Computed values

BEEF-vdW run on monoclinic zirconium titanium tantalum nitride ZrTi₂TaN₄ (space group No. 10), point defect F_N (next to 2 Ta, 3 Ti and 1 Zr), 1 in 16 finished: DOS within ~0.4 eV of E_F = 0.406 states/eV per atom
TASK run on α-NiMoO₄ finished: maximum spin magnetic moment on a single atom = 1.678 Bohr magnetons; vs lab value: ordered moment = 1.45 μB (for Ni, 1.5 K, neutron powder diffraction)
DFT-PBEsol run on monoclinic hafnium tungsten sulfide HfWS₄ (space group No. 4) (remark: without LO-TO splitting) finished: highest-frequency Γ mode without LO–TO splitting = 400 cm-1
DFT-r2SCAN run on TiTa5C3 (space group R3), Mo substituting for Ta (site 2 of 3), 1 in 20 finished: unit cell dimension a = 5.360 Å, unit-cell parameter c = 14.77 Å, average of the 3 shortest interatomic distances from the doping site = 2.149 Å, volume change per atom = -0.473 %
DFT-HSE06 run on orthorhombic intermetallic TaNbNi (space group No. 70), (010) slab, 6.3 Å film finished: theoretical bandgap = 0.00 eV
r²SCAN+SOC run on Ba2AuAg3Sn4 (space group P-4m2), neutral Ba vacancy, 30-atom cell finished: DOS within ~0.4 eV of E_F = 0.475 states/eV per atom
DFT-HSE06 run on monoclinic intermetallic Ru₅Al₆ (space group No. 12), point defect Ruᵢ⁰, 33-atom cell finished: DOS within ~0.4 eV of E_F = 0.510 states/eV per atom
DFT (LDA) run on orthorhombic intermetallic ZrFeNi₂Pd₂ (space group No. 44) (remark: doubtful: it includes the strain energy of another functional's geometry) finished: E_form = -0.19 eV per atom
rMS-RPBEl run on orthorhombic CuCN₂ (space group No. 63) (remark: doubtful) finished: DOS within ~0.4 eV of E_F = 0.307 states/eV per atom
DFT-PBEsol run on cubic intermetallic ScCoCuSn (space group No. 216), point defect V_Sc⁰, 32-atom cell, from the pure elements (remark: doubtful) finished: formation enthalpy = 1.17 eV
N12 run on orthorhombic intermetallic LaIr₂Al₃ (space group No. 63) (remark: doubtful: it includes the strain energy of another functional's geometry) finished: E_form = -0.87 eV per atom
DFT-PBEsol run on trigonal intermetallic YScPd (space group No. 157), point defect Zn_Sc, 1 in 9 finished: DOS within ~0.4 eV of E_F = 1.009 states/eV per atom
revTPSS run on Sn3SeTe2 (space group P-3m1), (11-20) surface, 8.7 Å film (remark: doubtful: it includes the strain energy of another functional's geometry) finished: γ_surf = 0.27 J m-2
DFT-r2SCAN run on MoCo3Al2 (space group P4/mmm), (101) surface, 7.9 Å film finished: γ_surf = 3.00 J m-2
DFT-PBEsol run on HfZr3WC5 (space group R3m), Ta substituting for Hf, 1 in 4 (remark: doubtful: the cells may differ in a second way, such as a distortion that only some of them made, so their differences needn't come from the stated change) finished: DOS within ~0.4 eV of E_F = 0.223 states/eV per atom
AM05 run on Zr3Co2Zn (space group P4/mmm), neutral N interstitial, 24-atom cell finished: DOS within ~0.4 eV of E_F = 0.888 states/eV per atom